First-principles data

Experimentally, Cl2Pb (Pnma) has a band gap of 4.86 eV (probably a direct gap, at an unstated temperature, from optical spectra, on microcrystals embedded in NaCl). A (010)-oriented surface of cotunnite (Cl2Pb) (6.7 Å film) was studied in HSE06@PBE, where its calculated lowest direct bandgap equals 3.618 eV. ScInN2 [R-3m] was studied in PET-OMat-S (machine-learned potential), where its second-order elastic constant C44 equals 74.37 GPa, its Poisson's ratio from the Hill-averaged bulk and shear moduli equals 0.273, its longitudinal wave velocity of the polycrystalline aggregate equals 6.899 km s⁻¹, its shear sound speed (polycrystalline) equals 3.856 km s⁻¹ and its Debye temperature from elastic constants equals 554.0 K. Experimentally, LiNbO3 (R3c) has a smallest direct gap of 4.3 eV (single crystal, 298 K, direct transition). Within HSE06@PBE, ferroelectric LiNbO3 [R3c] is found to have a calculated lowest direct bandgap of 5.508 eV. Within LDA, the point defect N_i⁰ in ThCr2Si2-type Ir2Si2Y (25-atom cell, from the pure elements) is found to have a formation energy of -0.5 eV. Within PBEsol, CuRu [R-3m] is found to have a lattice parameter a of 2.610 Å, a cell parameter along the c axis of 12.82 Å, a crystallographic density Dx of 10.84 g/cc, an average nearest-neighbor distance of 2.610 Å and an average distance between Cu and its 12 nearest neighbours of 2.612 Å. The point defect Si_As (site 1 of 5) in Al4As5Ga2P [Cm] (1 in 15) was studied in PBEsol, where its lattice parameter a equals 14.79 Å, its unit-cell edge length b equals 3.966 Å, its cell parameter along the c axis equals 9.514 Å, its average distance from the impurity site to the 4 nearest atoms equals 2.401 Å and its per-atom volume change ΔV/V0 equals 0.000 %. a (11-20)-oriented CSi3 surface [R3m] (5.1 Å film) was studied in PBE (remark: doubtful: it includes the strain energy of another functional's geometry), where its E_surf equals 1.0 J m⁻². CdMgZn2S3Se [Cm] was studied in LDA (remark: doubtful: it includes the strain energy of another functional's geometry), where its ΔEf equals -0.9 eV atom⁻¹. SnPbGeSi3N8 [Pm] was studied in PET-OMat-S (machine-learned potential), where its cell volume per atom equals 13 Å^3/atom. An ultrathin sheet of Ga2S4Zn [R-3m] (2 layers) was studied in PBE+D3(BJ), where its directional harmonic mean hole mass ⟨1/mh*⟩⁻¹ equals 0.597 m_e. Within LDA, the (11-20) surface of ZnZrO3 [R3c] (5.3 Å film) is found to have an E_vac − E_CBM of 3.6 eV. a (001)-oriented AlO4Ta surface [C2/m] (18.6 Å film) was studied in PBE, where its E_surf equals 0.7 J m⁻².